| Crystal | Space group | System | lab value | Functional | Remark | Result |
|---|---|---|---|---|---|---|
| HfTiAl4 | F-43m | neutral Ti vacancy, 48-atom cell | - | r²SCAN+SOC | - | mean density of states in a window of roughly ±0.4 eV centred on E<sub>F</sub> 0.375 states/eV per atom |
| SrLaRu<sub>2</sub>Ge<sub>2</sub> | P4mm | Ga dopant on a Ge site (site 1 of 2), 1/8 substitution | - | r²SCAN+SOC | - | mean density of states in a window of roughly ±0.4 eV centred on E<sub>F</sub> 0.595 states/eV per atom |
| YCoSn | Pnma | (100) surface plane, 7.2 Å thick layer | - | LDA | - | mean density of states in a window of roughly ±0.2 eV centred on E<sub>F</sub> 0.682 states/eV per atom |
| Ta<sub>3</sub>WS<sub>6</sub>Te<sub>2</sub> | P1 | - | - | rVV10 | - | mean density of states in a window of roughly ±0.4 eV centred on E<sub>F</sub> 0.521 states/eV per atom |
| tetrataenite (NiFe) | - | - | a = 2.533, c = 3.582 Å (diffraction) | r2SCAN | - | a-axis lattice constant 2.511 Å; cell parameter along the c axis 3.537 Å |
| Zn2TaNb3N8 | R-3m | - | - | LDA | doubtful: the cell and its end members may not have kept one structure | ΔE<sub>mix</sub> vs. Fd-3m ZnTa<sub>2</sub>N<sub>4</sub> and Fd-3m ZnNb<sub>2</sub>N<sub>4</sub> 0.619 meV atom⁻¹ |
| wurtzite-stannite Cu2ZnGeS4 | Pmn21 | Se substituting for S (site 2 of 3), 1 in 16 | - | r²SCAN+D3(BJ) | - | ΔE<sub>sub</sub> 0.5 eV |
| CaY<sub>2</sub>SnN | P4/mmm | neutral antisite Ca on the Y sublattice, 30-atom simulation cell | - | r2SCAN | - | average outward breathing displacement of the defect's nearest neighbours 0.047 Å; maximum change in position of a host atom 0.047 Å |
| Mg2Sc6CO | Fm-3m | neutral O vacancy, 40-atom cell | - | r2SCAN | - | mean density of states in a window of roughly ±0.4 eV centred on E<sub>F</sub> 0.817 states/eV per atom |
| Sc<sub>3</sub>CoIn | P6<sub>3</sub>/mmc | - | - | PBEsol | - | mean density of states in a window of roughly ±0.2 eV centred on E<sub>F</sub> 0.953 states/eV per atom; modulus of rigidity (Hill average) 36.98 GPa; Hill-averaged Young's modulus 94.60 GPa; C11 111.8 GPa; C12 48.77 GPa; C13 45.75 GPa |
| Ba<sub>2</sub>Ir<sub>2</sub>BSn<sub>2</sub> | C2/m | - | - | PBEsol | - | mean density of states in a window of roughly ±0.4 eV centred on E<sub>F</sub> 0.433 states/eV per atom |
| Sc2Pt10SbAs | I4/mmm | - | - | PBEsol | - | computed energy gap 0.0 eV |
| V<sub>3</sub>Cr<sub>2</sub>Ru | P4/mmm | (101) surface plane, 5.5 Å thick layer | - | PBEsol | - | work function φ 4.1 eV |
| Zn<sub>3</sub>Sb<sub>2</sub> | P-1 | (100) surface plane, 4.2 Å thick layer | - | PBEsol | - | electron affinity (EA) 3.5 eV |
| MoCo2Pt | I-4m2 | - | - | OFR2 | - | mean density of states in a window of roughly ±0.2 eV centred on E<sub>F</sub> 0.820 states/eV per atom; ⟨v<sub>F</sub>⟩ 2.619 10⁵ m/s; spin polarisation of the electronic states near the Fermi level -9.95 %; highest spin moment of any atom 1.410 μB |
| LaSc<sub>2</sub>BiO<sub>6</sub> | Pmm2 | neutral interstitial F atom, 30-atom simulation cell | - | PBEsol | - | M<sub>tot</sub> per cell 1 μB; highest spin moment of any atom 0.141 μB |
| CaLaAgSe<sub>3</sub> | P2<sub>1</sub>/m | (001) surface plane, 17.9 Å thick layer | - | N12-SX | - | computed E<sub>g</sub>^dir 1.681 eV |
| Ba<sub>4</sub>Zn<sub>3</sub>Ge | Pmm2 | - | - | PBEsol | - | mean density of states in a window of roughly ±0.4 eV centred on E<sub>F</sub> 0.858 states/eV per atom |
| YZr<sub>4</sub>Ru<sub>5</sub> | P4/mmm | - | - | HSE06 | - | mean density of states in a window of roughly ±0.2 eV centred on E<sub>F</sub> 0.211 states/eV per atom |
| Ca<sub>5</sub>SbP<sub>2</sub> | I4/mcm | - | - | LDA | - | mean density of states in a window of roughly ±0.4 eV centred on E<sub>F</sub> 0.289 states/eV per atom |
| Sr<sub>2</sub>Ni<sub>3</sub> | - | (100)-oriented film, ca. 8 Å thick, outermost strontium exchanged for calcium | - | HISS | - | magnetic moment per atom 0.3 μB per atom |
| Mg11AuZn2Ga2 | P1 | far pair | - | BEEF-vdW | doubtful: it includes the strain energy of another functional's geometry | pair interaction energy (negative = attractive) -0.084 eV |
| L12 NbRu3 | Pm-3m | (311) surface, 4.6 Å film | - | r2SCAN | - | mean NN distance 2.545 Å; film thickness (nucleus to nucleus) 3.122 Å; closest atom–atom distance 2.518 Å |
| Sn<sub>4</sub>PtS<sub>9</sub>Se | P3m1 | neutral antisite Sn on the S sublattice (site 5 of 9), 45-atom simulation cell, with respect to the elemental phases | - | PET-OMat-S+D3(BJ) (machine-learned potential) | - | defect formation energy 1.6 eV |
| CdHfO3 | R-3 | - | - | DSH | - | median optical transition energy E<sub>med</sub> 11.20 eV |
| chalcopyrite CuBSe<sub>2</sub> | - | (110) surface plane, 9.3 Å thick layer | - | HISS | - | computed E<sub>g</sub>^dir 2.684 eV |
| La<sub>2</sub>GeI<sub>2</sub> | P-3m1 | isolated sheet, 1-layer | - | r²SCAN+D3(BJ) | - | electron affinity (EA) 4.4 eV |
| In7Sn5 | Pmm2 | - | - | PBEsol+D3(BJ) | - | mean density of states in a window of roughly ±0.4 eV centred on E<sub>F</sub> 0.444 states/eV per atom |
| InGa4Bi | - | (11-20) film, about 7 Å thick, with Sn for the outermost Ga | - | PBEsol | doubtful | mean density of states in a window of roughly ±0.2 eV centred on E<sub>F</sub> 0.549 states/eV per atom |
| corundum-type Ti<sub>2</sub>O<sub>3</sub> | - | - | - | PBEsol+DMFT | - | largest long-lived d-shell local moment in the paramagnetic state 0.170 μB; maximum instantaneous local moment of a d shell 1.330 μB |
| La<sub>2</sub>Sc<sub>4</sub>Ge<sub>3</sub>O<sub>2</sub> | I4/mmm | (101) surface plane, 12.6 Å thick layer | - | PBEsol | - | mean density of states in a window of roughly ±0.2 eV centred on E<sub>F</sub> 0.695 states/eV per atom |
| Pt<sub>2</sub>CuGa<sub>3</sub> | R-3c | neutral antisite Cu on the Ga sublattice, 24-atom simulation cell, with respect to the elemental phases | - | r2SCAN | - | defect formation energy 1.2 eV |